At the PBEsol level, Si_B in rhombohedral KBO2 (potassium metaborate) (R-3c) (1 out of 12) shows a net spin moment of the cell of 1 μB and a largest spin moment on one atom of 0.051 μB. According to r²SCAN+D3(BJ), NbMoSe4 (C2/m) has a mean spacing of the layers of 6.408 Å. At the r2SCAN level, Rh_Ni⁰ in tetragonal LaRhNiGa2 (P4/nmm) (30-atom supercell, elemental reference states) shows a defect formation energy of -0.68 eV. According to HISS+SOC, a monoclinic Bi3GaO6(001) slab (P2_1/c) (4.1 Å slab) (remark: doubtful: the cell's symmetry or starting geometry may have kept it from a lower structure) has a calculated band gap of 2.68 eV. According to PBEsol+D3(BJ), the (001) surface of Rb2SrSnTe4 (I-42m) (8.0 Å film) (remark: doubtful: it includes the strain energy of another functional's geometry) has a surface energy of 0.70 J/m2. According to TASK, Cl substituting for Br (site 2 of 6) in RbAg3Br6 (P1) (16.7% Cl) has a calculated widest gap near the Fermi level of 3.399 eV and a calculated gap between filled and empty levels of 0.029 eV. At the r²SCAN+D3(BJ) level, wurtzite indium phosphide shows a calculated band gap of 1.11 eV. In the lab, InP (P63mc) shows a band gap of 1.42 eV (nanostructure, 300 K, photoluminescence). At the vdW-DF2 level, a hexagonal Zr6SiSb2(10-10) slab (P-62m) (6.5 Å slab) shows a work function of 3.37 eV. According to HSE06, P_Te in cubic Zr7Te (Fm-3m) (1 out of 4) has a density of states within about 0.4 eV of the Fermi level of 0.939 states/eV per atom. According to PET-OMAD-S (machine-learned potential), HfZr4N (P-1) has a lowest optical phonon at the zone centre (negative if imaginary) of 76.18 cm⁻¹. At the r²SCANh level, tetragonal Pb8S2TeSe5 (I4/mmm) (remark: doubtful: it includes the strain energy of another functional's geometry) shows an energy of mixing from Pb4STe3 and Pb4SSe3 in the P4/mmm structure of 5.885 meV/atom. According to LDA, an orthorhombic Y2AgSe(001) slab (Cmcm) (4.1 Å slab) (remark: doubtful: it includes the strain energy of another functional's geometry) has a surface energy of 1.34 J/m2. According to PBEsol, Nb_Cu in triclinic copper tungstate (1 out of 4) (remark: not the ground state) has a density of states within about 0.4 eV of the Fermi level of 0.308 states/eV per atom, a net spin moment of the cell of 0.000 μB and a largest spin moment on one atom of 0.000 μB. According to r²SCAN+D3(BJ), a neutral O interstitial in VTiTaO6 (P42nm) (36-atom cell) has a net spin moment of the cell of 6 μB and a largest spin moment on one atom of 1.205 μB. According to PBEsol, a monoclinic Na3HoCl6(001) slab (P2_1/c) (20.1 Å slab) has a net moment of 0.40 μB/atom. According to PBEsol, L12 MnPt3 (Pm-3m) has a density of states within about 0.4 eV of the Fermi level of 0.835 states/eV per atom, a spin polarisation near the Fermi level of 37.20 %, a largest spin moment on one atom of 3.693 μB, a magnetocrystalline anisotropy (positive for an easy axis) of 0.000 meV/atom, a magnetocrystalline anisotropy per volume (positive for an easy axis) of 0.000 MJ/m³ and an orbital moment of the most magnetic element of 0.025 μB. Experiment gives it an ordered moment of 3.64 μB (Cu3Au type, for Mn, ordered state). According to r2SCAN, trigonal LaAlPbGe (P3m1) has an energy of formation of -0.41 eV/atom. At the PBEsol level, Fe substituting for Cr (site 2 of 2) in MgCr4S8 (R-3m) (1 in 8) shows a density of states within about 0.4 eV of the Fermi level of 0.604 states/eV per atom, a spin polarisation near the Fermi level of 50.76 %, a net spin moment of the cell of 19.45 μB and a largest spin moment on one atom of 2.511 μB. At the OFR2 level, hexagonal W4Mo3C7 (P-6m2) shows a density of states within about 0.4 eV of the Fermi level of 0.193 states/eV per atom. At the PBEsol+DMFT level, V_Mn⁰ in monoclinic Li2MnF5 (C2/c) (32-site supercell) shows a largest lasting moment of a d shell in the paramagnet of 2.950 μB and a largest instantaneous moment of a d shell of 3.104 μB. According to SevenNet-l3i5 (machine-learned potential), trigonal MnCo2As2 (P-3m1) has a volume of 14.4 Å³/atom. At the WC level, a tetragonal TiAuAl(110) slab (I4mm) (8.3 Å slab) shows a work function of 4.37 eV. According to r2SCAN, a tetragonal CoNi5(110) slab (P4/mmm) (5.2 Å slab) (remark: doubtful) has a density of states within about 0.2 eV of the Fermi level of 1.236 states/eV per atom and a spin polarisation near the Fermi level of -74.36 %. At the PBEsol level, a neutral H interstitial in Ti2Au (I4/mmm) (27-atom cell) shows a density of states within about 0.4 eV of the Fermi level of 0.809 states/eV per atom.